Calculations on Ru2GeO in R3m with WC yield a cell volume per atom of 13.1 Å3/atom. Calculations on AlGaHgS3Se in P1, no. 1 (-2% isotropic strain within the (010) plane) with DFT-PBEsol yield a cell volume per atom of 22.4 Å3/atom. Calculations on Lu3La5O12 in Pm, no. 6 with DFT-r2SCAN yield a cell volume per atom of 14.5 Å3/atom. Calculations on ZrTiMo in P3m1 with DFT-r2SCAN yield a cell volume per atom of 18.1 Å3/atom. With rVV10, we obtain for PN2F5 in P1, no. 1 (remark: doubtful) a cell volume per atom of 15.9 Å3/atom. With DFT-PBEsol, we obtain for Sc6InAlN8 in R3m a cell volume per atom of 11.0 Å3/atom. With MACE-MPA-0 (machine-learned potential), we obtain for dicobalt boride (Co2B) in I4/mcm, no. 140 (+1.6% isotropic strain within the (001) plane) a cell volume per atom of 8.8 Å3/atom. Measurements on unstrained Co2B (I4/mcm) find a volume of 8.85 Å³/atom (diffraction). Calculations on AlPt2TiSr in I-4m2, no. 119 with MACE-MPA-0 (machine-learned potential) yield a cell volume per atom of 20.6 Å3/atom. Calculations on HgZnAg8Sr2 in P-6m2, no. 187 with PET-MAD-S 1.6 (machine-learned potential) yield a cell volume per atom of 21.8 Å3/atom. With PBEsol+D3(BJ), we obtain for Al2Zn2MgSr in P-3m1, no. 164 a cell volume per atom of 20.0 Å3/atom. Calculations on In2CuPd in P4/mmm, no. 123 with PET-OMat-S (machine-learned potential) yield a cell volume per atom of 17.7 Å3/atom. Calculations on CsNa2As in Fm-3m with PBEsol+D3 yield a cell volume per atom of 27.9 Å3/atom. Calculations on γ-H4NBr in P4/nmm (-0.75% uniaxial strain along [100]) with PET-OMAD-S+D3(BJ) (machine-learned potential) yield a cell volume per atom of 10.2 Å3/atom. In the lab, unstrained H4NBr (P4/nmm) shows a volume of 11.70 Å³/atom (diffraction). Calculations on Ba2Al4Si3Sn in P-4m2, no. 115 with DFT-PBEsol yield a cell volume per atom of 22.6 Å3/atom. Calculations on ordered In0.4Sc0.6N in R3m, no. 160 with optPBE-vdW yield a cell volume per atom of 15.3 Å3/atom. With vdW-DF-C09, we obtain for Pt5CdP in P4/mmm, no. 123 a cell volume per atom of 15.6 Å3/atom. Calculations on ordered Ba0.5Sr0.5Ni2 in Immm, no. 71 with BEEF-vdW yield a cell volume per atom of 21.7 Å3/atom. Calculations on ordered V3Mo0.5W1.5 in Amm2, no. 38 with DFT-PBEsol yield a cell volume per atom of 13.9 Å3/atom. Calculations on Hf2WAl3 in R-3m with SG4 yield a cell volume per atom of 17.2 Å3/atom. With HSE12, we obtain for AgCo3Mo2 in P-6m2, no. 187 (remark: doubtful) a cell volume per atom of 14.7 Å3/atom. Calculations on Cd3S2Se in R3m, no. 160 with Stillinger-Weber (force field) yield a cell volume per atom of 25.8 Å3/atom. With PET-OMAD-S (machine-learned potential), we obtain for Sn4SiGe3 in P3m1 a cell volume per atom of 28.1 Å3/atom. With DFT-r2SCAN, we obtain for HfW2TiO8 in Imm2 a cell volume per atom of 11.4 Å3/atom. Calculations on AgK2SbO4 in I-4, no. 82 (-1% isotropic strain within the (001) plane) with DFT-r2SCAN yield a cell volume per atom of 18.1 Å3/atom.